Computed values

orthorhombic mercury oxide, +3.38% [100]/[001] shear strain by HSE06+D3 (remark: without LO-TO splitting) → maximum zone-center phonon frequency (no LO-TO splitting) 621 cm-1
CaPdO3 (Cmcm) by r2SCAN → K0 162 GPa
C3Si2 (No. 141) by MACE-MPA-0 (machine-learned potential) → V/N 9 Å^3/atom
diindium sulfide (No. 63) by PET-OMat-S (machine-learned potential) → minimum optical phonon frequency ω_min at the Γ point (imaginary modes negative) 26.07 cm-1
Cu3AgCl4 (No. 121), biaxial ε∥ = -1.6%, (001) plane by MACE-MPA-0+D3(BJ) (machine-learned potential) (remark: without LO-TO splitting) → maximum zone-center phonon frequency (no LO-TO splitting) 241 cm-1
Cu2HgSnSe3Te (No. 8), biaxial ε∥ = -0.5%, (010) plane by r2SCAN → lattice parameter along the a axis 8.398 Å, unit cell dimension b 8.465 Å, lattice constant c 7.150 Å, crystallographic density Dx 6.503 g/cm^3, mean nearest-neighbour (NN) spacing 2.491 Å, shortest Se nearest-neighbour distance 2.407 Å
inverse perovskite Sc3InN by MACE-MPA-0 (machine-learned potential) → V/N 18 Å^3/atom; vs measured: volume = 17.60 Å³/atom (diffraction)
Y2ScAlN4 (No. 47) by r2SCAN+SOC → calculated band-gap energy 0.8 eV
Cd2SnSiP4 (No. 82), biaxial ε∥ = -2.4%, (110) plane by PBEsol (remark: without LO-TO splitting) → maximum zone-center phonon frequency (no LO-TO splitting) 480 cm-1
Hf2Ti2CN2 (No. 44) by r2SCAN → mean density of states in a window of roughly ±0.2 eV centred on EF 0.523 states/eV per atom
B4PAsSb2 (No. 38), (010) in-plane biaxial strain of +1.5%, no out-of-plane cell relaxation by B3LYP → calculated minimum vertical band gap 1.983 eV
B19 NbPt by PET-OMat-S (machine-learned potential) → V/N 17 Å^3/atom
NbMoSSe3 (No. 156) by r2SCAN+D3(BJ) → crystallographic density Dx 6.161 g/cm^3, mean nearest-neighbour (NN) spacing 2.522 Å, lattice parameter along the a axis 3.344 Å, lattice constant c 12.75 Å, average distance from the Nb site to its 6 nearest neighbors 2.573 Å
RbKH2 (No. 160) by vdW-DF → minimum optical phonon frequency ω_min at the Γ point (imaginary modes negative) 57.03 cm-1
Zr2PdNiZn2In2 (No. 115) by LDA → formation energy -0.4 eV/atom
Co2NiAl3 (No. 12), biaxial ε∥ = -1.5%, (001) plane by PBEsol → minimum optical phonon frequency ω_min at the Γ point (imaginary modes negative) 172.2 cm-1
Cd4SnS5 (No. 139), at p = 1 GPa by PBEsol → minimum optical phonon frequency ω_min at the Γ point (imaginary modes negative) 40.61 cm-1
Ni5Ge (C2/m) by HSE06 (remark: doubtful) → V/N 11 Å^3/atom
AuCuGa2Se4 (No. 82) by PBEsol+D3(BJ) → V/N 22 Å^3/atom
TiTaRuAl (No. 47) by PET-MAD-S 1.6 (machine-learned potential) (remark: doubtful: it relaxed to a cell whose proportions differ from the given one's by over 8%) → formation energy -0.4 eV/atom
RbTlSiSe3 (No. 1) by rev-vdW-DF2 → calculated band-gap energy 1.8 eV
Au3TaSe4 (P-43m) by evGW0@PBEsol → calculated minimum vertical band gap 1.414 eV
La2PbTiO6 (No. 148) by MS0 → harmonic mean of the directional hole effective masses 0.852 m_0
B2 RuAl (Pm-3m), -1.5% uniaxial strain along [111] by r2SCAN → V/N 13 Å^3/atom; vs measured: unstrained RuAl (Pm-3m): volume = 13.39 Å³/atom (diffraction)